Simulation summary

PBE+D3(BJ) gives a nanosheet of monoclinic S1 Se1 Sn1 (C2/m, No. 12) (2-layer) an IP of 6.1 eV.

When As2 In5 P3 (alloy, F-43m) is measured, the band gap is 0.93 eV (film, 4 K, photoluminescence). HSE06 predicts that monoclinic As2 In5 P3 (Cm, No. 8) has a computed widest band gap in the vicinity of the Fermi level of 0.969 eV and a computed highest occupied to lowest unoccupied eigenvalue gap of 0.969 eV.

Experimentally, SiC (F-43m) has a formation enthalpy of -65.3 kJ/mol (β, cubic, 298 K). LAK predicts that 3C-SiC (F-43m) (remark: doubtful: it includes the strain energy of another functional's geometry) has a ΔH$_f$ of -0.3 eV atom⁻¹.

PBE gives the (110) surface plane of NaCl-type strontium monotelluride (t$_{film}$ = 11.9 Å) (remark: doubtful: it includes the strain energy of another functional's geometry) a surface energy of 0.6 J/m².